monoclinic ZrAuGe2 (C2/m) by r2SCAN -> unit-cell edge length a 5.533 Å, b 5.533 Å, cell length c 9.866 Å
antifluorite dilithium sulfide (Fm-3m) by AM05 -> average volume per atom 15.3 Å³/atom [expt.: volume 15.62 Å³/atom (diffraction)]
monoclinic Pb5Sn2Se2Te5 (Cm) by r2SCAN -> unit-cell edge length a 7.816 Å, b 4.518 Å
hexagonal ZrCu2Sn (P63/mmc) by r2SCAN -> calculated energy gap 0.00 eV